With DFT (PBEsol), we obtain for InAl2N3 (No. 156) (-1.5% isotropic strain within the (0001) plane) a volume of 11.8 Å³ per atom.
With DFT (PBE), we obtain for InGaAlAs3 (No. 44) a volume of 25.5 Å³ per atom.
With SevenNet-l3i5 (machine-learned potential), we obtain for TiNbCo6 (P-6m2) a volume of 11.9 Å³ per atom.
With DFT (LDA), we obtain for A15 Ta3Au (No. 223) a volume of 17.0 Å³ per atom. In experiments on Ta3Au (Pm-3n), the volume is 17.78 Å³/atom (diffraction).
With PET-OMat-S (machine-learned potential), we obtain for B2AsSb (No. 115) (at 8 GPa) a volume of 15.1 Å³ per atom.
Calculations on alpha′-Ag3In (No. 221) (-1.5% isotropic strain within the (001) plane) with DFT (PBEsol) (remark: doubtful: the k-mesh, or the interpolation on it, may be too coarse) yield a volume of 17.7 Å³ per atom. When unstrained Ag3In (Pm-3m) is measured, the volume is 17.79 Å³/atom (diffraction).
With PBEsol+D3(BJ), we obtain for SrMg2Bi2 (No. 164) a volume of 30.2 Å³ per atom.
Calculations on CsCl-type MgAg with WC yield a volume of 17.9 Å³ per atom. When MgAg (Pm-3m) is measured, the volume is 16.85 Å³/atom (diffraction).
Calculations on breithauptite (NiSb) (P63/mmc) with PET-OMat-S (machine-learned potential) yield a volume of 17.5 Å³ per atom. When it is measured, the volume is 17.22 Å³/atom (diffraction).
Calculations on titanium trialuminide (TiAl3) (No. 69) with EAM (force field) (remark: doubtful: it relaxed to a cell whose proportions differ from the given one's by over 8%) yield a volume of 17.1 Å³ per atom.
Calculations on B2 ScCu with DFT (PBEsol) yield a volume of 16.6 Å³ per atom. Measurements on it find a volume of 17.26 Å³/atom (diffraction).
Calculations on ScAuGe (No. 186) (-0.5% isotropic strain within the (0001) plane) with PET-OMAD-S (machine-learned potential) yield a volume of 18.0 Å³ per atom. When unstrained ScAuGe (P63mc) is measured, the volume is 18.34 Å³/atom (diffraction).
Calculations on CsCl-type ruthenium monosilicide with DFT (PBEsol) yield a volume of 12.3 Å³ per atom.
Calculations on rocksalt lithium chloride with DFT (PBE) yield a volume of 17.1 Å³ per atom. When it is measured, the volume is 17.00 Å³/atom (diffraction).
With PET-OMAD-S (machine-learned potential), we obtain for SrZnSbF (No. 129) a volume of 21.1 Å³ per atom.
With DFT (PBEsol), we obtain for L10 TiGa (No. 123) a volume of 15.1 Å³ per atom.
Calculations on TlLi2Sb (No. 225) with DFT (PBEsol) yield a volume of 21.0 Å³ per atom.
With DFT (PBEsol), we obtain for NaInS2 (No. 166) a volume of 20.7 Å³ per atom. As measured, NaInS2 (R-3m) has a volume of 20.76 Å³/atom (diffraction).
Calculations on Na2HgO2 (No. 139) with PET-MAD-S 1.6+D3(BJ) (machine-learned potential) yield a volume of 14.9 Å³ per atom. Measurements on Na2HgO2 (I4/mmm) find a volume of 15.49 Å³/atom (diffraction).
Calculations on In4P3Bi (No. 215) with DFT (LDA) yield a volume of 27.3 Å³ per atom.
With DFT (r2SCAN), we obtain for B2NP (No. 115) a volume of 8.7 Å³ per atom.
Calculations on TiAg2Al (No. 99) with DFT (PBEsol) yield a volume of 16.1 Å³ per atom.
With PET-MAD-S 1.6 (machine-learned potential), we obtain for VWC (No. 119) a volume of 11.7 Å³ per atom.
With PET-OMAD-S (machine-learned potential), we obtain for Sr6SnPbO2 (Fm-3m) a volume of 26.6 Å³ per atom.
With AM05, we obtain for YSeH (P-6m2) (+1.6% uniaxial strain along [11-20]) a volume of 16.4 Å³ per atom.
Calculations on Ag (Fm-3m) (-0.75% biaxial strain in the (001) plane) with DFT (LDA) yield a volume of 16.2 Å³ per atom. Measurements on unstrained Ag (Fm-3m) find a volume of 16.87 Å³/atom (diffraction).
With DFT (PBE), we obtain for ordered RuGe0.5Si0.5 (No. 123) a volume of 13.4 Å³ per atom.
With SCAN, we obtain for YP6 (Pm-3m) a volume of 25.6 Å³ per atom.
With DFT (LDA), we obtain for Mg3PbSe4 (No. 221) a volume of 22.2 Å³ per atom.
Calculations on Nowotny–Juza lithium zinc nitride with r2SCAN+D3(BJ) yield a volume of 9.5 Å³ per atom. Experiment gives it a volume of 9.67 Å³/atom (diffraction).
With PET-OMAD-S (machine-learned potential), we obtain for YCdPb (No. 216) a volume of 27.9 Å³ per atom.
With DFT (PBE), we obtain for rocksalt scandium arsenide (No. 225) a volume of 20.7 Å³ per atom. Experimentally, it has a volume of 20.39 Å³/atom (diffraction).